compound & space group & system & functional & remark & result & observed \\
\hline
zincblende InSb & F-43m, no. 216 & - & HSE06 & - & calculated band gap 0.3 eV & band gap = 0.18 eV (zincblende, 298 K) \\
hexagonal close-packed Ti & - & -0.8% [1-100] uniaxial strain & PBEsol & - & volume 17 Å³/atom & unstrained Ti (P63/mmc): volume = 17.66 Å³/atom (diffraction) \\
SrHfAu$_{2}$ & P4/mmm, no. 123 & same cell size and shape as SrHfPd$_{2}$ & HSE06 & doubtful & mean Fermi velocity 5.522 10⁵ m/s & - \\
Ta3Ti3CN2 & P3m1 & - & PET-OMAD-S (machine-learned potential) & - & lowest optical phonon at the zone centre (negative if imaginary) 53.71 cm⁻¹ & - \\
Zr$_{2}$AgCu & P4mm, no. 99 & same cell size and shape as Ti$_{2}$AgCu & TM & - & density of states within about 0.2 eV of the Fermi level 0.514 states/eV per atom; mean Fermi velocity 5.283 10⁵ m/s & - \\
Au$_{3}$ZnAl$_{2}$ & P4/mmm, no. 123 & same cell size and shape as Ni$_{3}$ZnAl$_{2}$ & PBEsol & - & resistivity times mean free path, ρλ (along c) 9.751 10⁻¹⁶ Ω m² & - \\
TiAu$_{2}$Zn & P4/mmm, no. 123 & - & MACE-MPA-0 (machine-learned potential) & - & lowest optical phonon at the zone centre (negative if imaginary) 62.14 cm⁻¹ & - \\
AgTlGeF$_{6}$ & P312, no. 149 & under biaxial strain of -3% in the (0001) plane & r²SCAN & - & volume 18 Å³/atom & - \\